DFT results

- Ni9AuBi2 in P4/mmm: PBEsol formation energy 0.10 eV per atom
- Mg₄Au₃Ga in R3̄m: LDA (remark: doubtful: it includes the strain energy of another functional's geometry) formation energy -0.53 eV per atom
- Os₅Ir in Amm2: PBEsol formation energy -0.01 eV per atom
- Ag₂HgGeS₂Se₂ in Fmm2: PBEsol formation energy -0.20 eV per atom
- ordered Na₀.₇₅Li₀.₂₅AlC in P6̄m2: PET-OMAD-S (machine-learned potential) formation energy 0.22 eV per atom
- TlMgBiI₆ in P312: PBEsol formation energy -0.87 eV per atom
- Rb₂CaBr₄ in I4/mmm: PET-OMat-S (machine-learned potential) formation energy -2.01 eV per atom
- Zr₂Ag₂Tl₃Sn in Fmmm: r2SCAN formation energy -0.10 eV per atom
- Co₃PtCu₃ in R3m: WC (remark: doubtful: it includes the strain energy of another functional's geometry) formation energy 0.15 eV per atom
- Ti₄Co₂LiIn₄ in P2/m: PBEsol formation energy -0.29 eV per atom
- ZrMnPt2 in P4/mmm: MS2 (remark: doubtful: it includes the strain energy of another functional's geometry) formation energy -0.79 eV per atom
- LaFeO₃ in R3̄c: PBEsol formation energy -2.51 eV per atom; vs expt.: LaFeO3 (Pnma): formation enthalpy = -1351 kJ/mol (compiled experimental thermochemistry)